First-principles data

PBEsol run on ScZrRuFe in F-43m finished: volume = 15.6 Å³ per atom
PBEsol run on ScVO3 in R3c finished: volume = 10.5 Å³ per atom
r2SCAN run on Ga3AlP2As2 in Fmm2 finished: volume = 21.5 Å³ per atom
LDA run on AuCu3 in Pmm2 finished: volume = 12.6 Å³ per atom [measured: AuCu3 (Pm-3m): volume 13.08 Å³/atom (diffraction)]